Simulation summary

compound & space group & theory & result & experimental value \\
\hline
CaCuLiZn₃ & P6̄m2, No. 187 & r2SCAN meta-GGA & magnetization M 0.0 μB per atom & - \\
Li3Pd2Pt & P-3m1 & r2SCAN meta-GGA & ρ_calc 8.69 g/cm3; ΔE vs. competing phases 7 meV per atom; cohesive energy per atom 3.58 eV/atom; density of states at the Fermi level 0.30 per eV per atom & - \\
NTa & P6₃/mmc, No. 194 & r2SCAN meta-GGA & volume 11 A^3/atom & NTa (P6/mmm): volume = 11.28 Å³/atom (diffraction) \\
SrNbO3F & Cmc21 & DFT (PBEsol) & magnetization M 0.0 μB per atom & - \\
TlCuO & P21/m & r2SCAN meta-GGA & ρ_calc 8.15 g/cm3; ΔE vs. competing phases 32 meV per atom; cohesive energy per atom 3.50 eV/atom; density of states at the Fermi level 0.01 per eV per atom & - \\
Cs4BrF2 & R-3m & r2SCAN+rVV10, from the optical spectrum & Drude plasma frequency 1.50 eV & - \\
BaKP & F4̄3m, No. 216 & r2SCAN+rVV10 & volume 37 A^3/atom & - \\
Cu₂HgI₄ & P4̄m2, No. 115 & r2SCAN meta-GGA & calculated band gap 1.0 eV & Cu2HgI4 (I-42m): band gap = 1.96 eV (film, optical measurement) \\
Th3Ir3BeP2 & P-62m & the learned potential PET-MAD, at its own relaxed structure and not DFT's & mean atomic volume of the MLFF-optimized structure 18.55 A^3/atom; MLIP formation energy (MLIP-relaxed structures) -0.994 eV/atom; machine-learned force field energy above the hull of competing phases at MLFF-optimised geometries 248 meV per atom & - \\
AsRu₇ & P6̄m2, No. 187 & r2SCAN meta-GGA & ρ_calc 11.89 g/cm3; ΔE vs. competing phases 222 meV per atom; cohesive energy per atom 5.73 eV/atom; density of states at the Fermi level 0.96 per eV per atom & - \\
Mg2PdSi2 & I41/amd & DFT (PBEsol) & volume 17 A^3/atom & - \\
YSbTe & I4/mmm & DFT (PBEsol) & resistivity ρ at 300 K 24 μΩ cm & - \\